Simulation summary

[DFT (PBEsol)] tetragonal Cd2SeTe (#115), substitutional P impurity at the Se site (P_Se), 1 in 8: computed max. energy gap near EF = 0.308 eV, computed energy gap between occupied and unoccupied states = 0.000 eV
[DFT (r2SCAN)] monoclinic Al4Cu3 (#12), (100) surface, 13.0 Å film: surface energy per unit area = 1.10 J/m2
[MACE-MPA-0 (machine-learned potential)] tetragonal ZnCdO2 (#123), neutral Cd-site vacancy (V_Cd), 32-atom cell, from the pure elements: formation enthalpy = 2.90 eV
[r²SCAN+rVV10] orthorhombic PbO, substitutional In impurity at the Pb site (In_Pb), 1 in 16 (remark: doubtful: it includes the strain energy of another functional's geometry): ΔE_sub = 0.50 eV
[PET-OMat-S (machine-learned potential)] tetragonal Co2SrAs2 (#139): atomic volume = 18.3 Å³ per atom
[DFT-LDA] rhombohedral ZnNiSe2 (#166), (11-20) surface, 7.2 Å film: density of states N(E) averaged over approximately EF ± 0.2 eV = 0.726 states/eV per atom
[r²SCAN+rVV10] Zn2AsBr (R3m), (11-20) surface, 6.1 Å film: conduction band minimum below the vacuum level = 3.71 eV
[DFT (PBEsol)] orthorhombic Pd3Rb2Se4 (#70), (010) surface, 8.3 Å film: surface energy per unit area = 0.78 J/m2
[optB88-vdW] WMoS3Te (P3m1), Cl substituting for Te, 1 in 4 (remark: doubtful: it includes the strain energy of another functional's geometry): ΔE_sub = -1.05 eV
[DFT (PBE)] wurtzite CdSe, (10-10) surface, 11.4 Å film: surface energy per unit area = 0.24 J/m2
[DFT (PBE)] tetragonal WO3 (#130), (100) surface, 5.3 Å film (remark: doubtful: it includes the strain energy of another functional's geometry): surface energy per unit area = 0.78 J/m2
[MACE-MPA-0 (machine-learned potential)] rhombohedral Al2InLuO6 (#146): atomic volume = 10.5 Å³ per atom
[DFT (PBEsol)] CdHgS2 (P3m1), neutral S vacancy (site 5 of 6), 36-atom cell, from the pure elements: formation enthalpy = 2.07 eV
[DFT (r2SCAN)] hexagonal Ru3YB2 (#191): unit-cell parameter a = 5.479 angstrom, c = 3.023 angstrom [observed: a = 5.471, c = 3.027 Å (295 K, powder X-ray diffraction)]
[DFT-LDA] tetragonal Zr3N4 (#141), neutral Zr-site vacancy (V_Zr) (6-fold site), 28-atom cell, N-rich (remark: doubtful: it includes the strain energy of another functional's geometry): formation enthalpy = 7.14 eV
[DFT (PBE)] MgZnO2 (P3m1), (11-20) surface, 4.9 Å film (remark: doubtful: it includes the strain energy of another functional's geometry): surface energy per unit area = 1.35 J/m2
[DFT (r2SCAN)] MnNiSeTe (P3m1), (11-20) surface, 5.8 Å film (remark: doubtful): computed energy band gap = 0.00 eV
[DFT (PBEsol)] trigonal Ga3Ni2 (#164) (remark: doubtful: it includes the strain energy of another functional's geometry): formation enthalpy = -0.45 eV atom⁻¹
[DFT (r2SCAN)] monoclinic ZnCd3Te4 (#8), (010) surface, 6.8 Å film: conduction band minimum below the vacuum level = 3.32 eV
[LDA+SOC] tetragonal In2Te5 (#87): effective mass of electrons = 0.30 mₑ
[DFT (PBEsol)] bcc Ba, neutral single vacancy (V_Ba), 32-atom cell: avg. 1NN radial relaxation around the defect (+ outward, − inward) = -0.162 angstrom, displacement d_max of the most displaced host atom = 0.168 angstrom
[DFT (PBEsol)] marcasite-type RuSb2, (010) surface, 13.3 Å film: mean nearest-neighbour (NN) spacing = 2.585 angstrom, distance between the top and bottom atomic planes of the slab = 11.99 angstrom, shortest interatomic distance = 2.497 angstrom
[MACE-MPA-0 (machine-learned potential)] YTiSi (P4/nmm), neutral Si vacancy, 24-atom cell, from the pure elements: formation enthalpy = 3.29 eV
[DFT (PBEsol)] hexagonal Sc3In (P63/mmc), Pb substituting for In, 16.7% Pb (remark: doubtful): density of states N(E) averaged over approximately EF ± 0.4 eV = 1.431 states/eV per atom
[PET-MAD-S 1.6 (machine-learned potential)] NbTa3Al4Te16, two-dimensional (2D) nanosheet: mixing enthalpy ΔH_mix with respect to AlNbTe4 and AlTaTe4 in the same 2D structure = -13.78 meV/atom
[DFT (PBEsol)] alpha-Ga2O3, neutral O-site vacancy (V_O), 40-atom cell, Ga-rich: formation enthalpy = 1.58 eV
[r²SCAN+D3(BJ)] fluorite-type LuH2 (#225): density of states N(E) averaged over approximately EF ± 0.4 eV = 0.180 states/eV per atom
[PBE+D4] orthorhombic Au2O3 (#43), (010) surface, 9.6 Å film: VBM depth below vacuum = 6.48 eV
[DFT (PBE)] ZrTiN2 (C2/m), (100) surface, 6.7 Å film: density of states N(E) averaged over approximately EF ± 0.2 eV = 0.410 states/eV per atom
[DFT-LDA] Hf3Si3P8 (Imm2), neutral P interstitial, 28-atom cell, from the pure elements: formation enthalpy = 0.78 eV
[DFT (PBEsol)] InGaSeTe (R3m), sheet, 1 layer (remark: doubtful: it includes the strain energy of another functional's geometry): formation enthalpy = -0.38 eV atom⁻¹
[r²SCAN+D3(BJ)] SnTiS4 (P-3m1), As substituting for S (next to 3 Ti), 25% As: computed energy gap between occupied and unoccupied states = 0.000 eV